According to MACE-MPA-0 (machine-learned potential), Ti₂Sb (space group P6₃/mmc) has an average volume per atom of 18 Å^3/atom.
At the HSE06+D3 level, ordered AlTe₀.₅Se₀.₅ (space group P6₃mc) shows an average volume per atom of 28 Å^3/atom.
According to r²SCAN, NiAu (space group Pm3̄m) has an average volume per atom of 14 Å^3/atom.
According to LDA, CoGaGe (space group P4/nmm) ((001) in-plane biaxial strain of +1.2%) (remark: doubtful) has an average volume per atom of 14 Å^3/atom.
At the r²SCAN level, Ir2NiCuAl6 (space group Amm2) shows a cell parameter a of 4.407 angstrom, a b of 4.408 angstrom, a lattice constant c of 13.92 angstrom, a crystallographic density D_x of 8.211 g/cm3, a mean nearest-neighbor separation of 2.546 angstrom and a shortest Ni–neighbor distance in the first coordination shell of 2.502 angstrom.
At the PBEsol level, SrTiH₄ (space group R3̄m) (at a pressure of 6 GPa) shows an average volume per atom of 10 Å^3/atom.
According to r²SCAN, AgCdInSe₃ (space group Cc) (remark: doubtful) has a hole eff. mass (directional harmonic avg.) of 0.160 m₀.
At the r2SCAN+SOC level, Ca₂Pt₂Hg (space group Immm) shows an average volume per atom of 22 Å^3/atom.
According to r2SCAN+D3(BJ), strontium zinc oxide (space group R3̄m) ((101̄0) in-plane biaxial strain of -1%) has a calculated direct band gap of 3.405 eV. Measurements on SrZnO2 (Pnma) find a band gap of 3.95 eV (nanostructure, optical absorption edge).
According to BEEF-vdW, Pd₂Ni₂GeTi (space group P4mm) has a formation energy from the elements of -0.4 eV atom⁻¹.
According to PBEsol, La2YIn3S6 (space group C2/m) (+1.5% biaxial strain in the (010) plane) has a calculated band gap of 1.2 eV.
At the HSE06 level, CoNi2CuSn4 (space group P3m1) shows a density of states N(E) averaged over approximately E_F ± 0.2 eV of 0.418 states/eV per atom.